HSE06 predicts that Cu2CdGeSSe3(010) surface (Cm) (16.0 Å thick layer) has a theoretical minimum direct energy gap of 1.511 eV.

r2SCAN predicts that the (100) surface of Cd2SnGeP4 (I-4) (11.6 Å film) has a theoretical minimum direct energy gap of 1.138 eV.

HLE17 gives AgBGeO4 (I-4) a theoretical minimum direct energy gap of 3.748 eV.

HSE06+D3(BJ) gives a two-dimensional (2D) nanosheet of germanium phosphide (GeP) (R-3m) (thickness of 2 layers) a theoretical minimum direct energy gap of 2.345 eV. In the lab, bulk GeP (C2/m) shows a band gap of 0.9 eV.

HSE12s predicts that HgTl2SnI4 (mercury thallium tin iodide) (C2/m) has a theoretical minimum direct energy gap of 2.383 eV.

HSE06 gives a (100)-oriented surface of MgCdS2 (magnesium cadmium sulfide) (Pna21) (3.5 Å thick layer) a theoretical minimum direct energy gap of 3.857 eV.

HSEsol+SOC gives cubic elpasolite Cs2KInCl6(110) surface (15.4 Å thick layer) a theoretical minimum direct energy gap of 4.753 eV.

HISS+SOC gives the (0001) surface of SrAg2S2 (P-3m1) (20.7 Å film) a theoretical minimum direct energy gap of 2.203 eV.

HISS predicts that a two-dimensional (2D) nanosheet of ZrSnS4 (zirconium tin sulfide) (C2/m) (1 ML) has a theoretical minimum direct energy gap of 2.744 eV and a hole effective mass m_h* harmonically averaged over directions of 0.360 m_0.

HSE03 predicts that a two-dimensional (2D) nanosheet of PdSe6I2 (P-1) (thickness of 3 layers) has a theoretical minimum direct energy gap of 1.588 eV.

HISS gives a two-dimensional (2D) nanosheet of Bi2Sb2S3Se3 (Pmc21) (thickness of 2 layers) a theoretical minimum direct energy gap of 1.930 eV.

HSE03+SOC gives the (010) surface of Tl5F3Br2 (C2/m) (4.3 Å film) a theoretical minimum direct energy gap of 3.811 eV.

r2SCAN predicts that Y3ScC2Se2(11-20) surface (P3m1) (7.3 Å thick layer) has a theoretical minimum direct energy gap of 1.375 eV.

optB88-vdW gives the (010) surface of Cd4HgS4Se (Imm2) (8.3 Å film) a theoretical minimum direct energy gap of 1.141 eV.

HSE06+D3 predicts that BiSbTe3 (Pmn21) has a theoretical minimum direct energy gap of 1.057 eV.

HSE06 predicts that the (001) surface of BiAlO3 (Pcca) (9.8 Å film) has a theoretical minimum direct energy gap of 3.166 eV.